When Ca₄MnFe₃O₁₀ in P2₁/c is calculated with r2SCAN+U, the cell volume per atom is 12.4 A^3/atom.
When Al₃Se₄ in P4̄3m is calculated with r2SCAN+rVV10, the cell volume per atom is 24.0 A^3/atom.
When zircon-type hafnium silicate is calculated with r2SCAN0, the cell volume per atom is 10.6 A^3/atom. As measured, it has a volume of 10.73 Å³/atom (diffraction).
When Ti₃Nb₂C₄ in C2/m is calculated with DFT-r2SCAN, the cell volume per atom is 11.7 A^3/atom.
We ran HSE06+D3 on antimony trisulfide in P2₁/c and found that its cell volume per atom is 23.9 A^3/atom. Experimentally, Sb2S3 (Pnma) has a volume of 24.41 Å³/atom (diffraction).
We ran DFT-HSE06 on ordered Hg₀.₈Cd₀.₂Se in I4̄m2 and found that its cell volume per atom is 29.4 A^3/atom.
When Hg2P3Cl in C2/c is calculated with r2SCAN+rVV10, the cell volume per atom is 21.9 A^3/atom.
When Ti₃PbO in Cmcm is calculated with DFT-r2SCAN, the cell volume per atom is 15.6 A^3/atom.